First-principles data

Within PET-OMat-S (machine-learned potential), Y2Lu2As2SbBi (P2/m) is found to have an E_form of -1.2 eV/atom.
Within SCAN, a neutral Sb antisite on the Sn site in MnSn2SbO8 (Cmmm) (24-atom supercell, elemental reference states) (remark: doubtful: it includes the strain energy of another functional's geometry) is found to have a formation enthalpy of 1.3 eV.
Neutral interstitial Cu in ordered In0.4Ga0.6N (I-4m2) (50-atom host supercell) was studied in DFT-HSE06, where its calculated widest DOS gap near the Fermi level EF equals 1.211 eV and its calculated gap between the highest occupied and lowest unoccupied levels equals 0.000 eV. When In0.4Ga0.6N (alloy, P63mc) is measured, the band gap is 2.05 eV (film, optical transmission).
Sc2RuZn2 (I4/mmm) was studied in PET-MAD-S 1.6 (machine-learned potential) (remark: doubtful: it relaxed to a cell whose proportions differ from the given one's by over 8%), where its elastic stiffness constant C44 equals 46.41 GPa, its Hill-averaged Poisson ratio equals 0.293, its polycrystalline P-wave velocity equals 4.970 km/s, its polycrystalline transverse sound velocity equals 2.687 km/s and its Debye temperature derived from elastic moduli equals 349.1 K.
Within OFR2, a neutral Nb vacancy in NbNi2Sn (Fm-3m) (32-atom cell, from the pure elements) (remark: doubtful: it includes the strain energy of another functional's geometry) is found to have a formation enthalpy of 0.3 eV.
Cd2HgO3 (R-3m) was studied in vdW-DF2, where its E_form equals -1.1 eV/atom.
A neutral Si antisite on the Ge site in ordered Sn0.25Ge0.125Si0.625 (Cmm2) (32-atom host supercell) was studied in DFT-r2SCAN, where its average outward breathing displacement of the defect's nearest neighbours equals -0.035 angstrom and its largest displacement magnitude among host-lattice atoms equals 0.036 angstrom.
Within SevenNet-l3i5 (machine-learned potential), Sr2SbAsO6 (C2/m) is found to have a bulk modulus B0 of 132 GPa.
Within DD-PBE0, a substitutional P impurity at the N site in La4NS3Cl3 (P63mc) (1 in every 4 substituted) is found to have a calculated widest DOS gap near the Fermi level EF of 3.598 eV and a calculated gap between the highest occupied and lowest unoccupied levels of 3.598 eV.
Y substituting for Mg in akimotoite (MgSiO3) (R-3) (1 in 8) was studied in DFT-HSE06, where its calculated widest DOS gap near the Fermi level EF equals 7.389 eV, its calculated gap between the highest occupied and lowest unoccupied levels equals 0.064 eV, its net spin magnetisation per cell equals 1 μ_B and its maximum local spin moment equals 0.690 μ_B. Experiment gives undoped MgSiO3 (enstatite, Pbca) a band gap of 8.8 eV (300 K, normal-incidence specular reflectance).
Ti3Si2Ge4 (C2) was studied in r2SCAN-L, where its D(E) averaged from about 0.4 eV below to about 0.4 eV above EF equals 0.441 states/eV per atom.
A (010) slab of Sc3AsTe3 (P21/m) (film 3.9 angstroms in thickness) was studied in DFT-PBEsol, where its surface energy σ equals 0.7 J/m².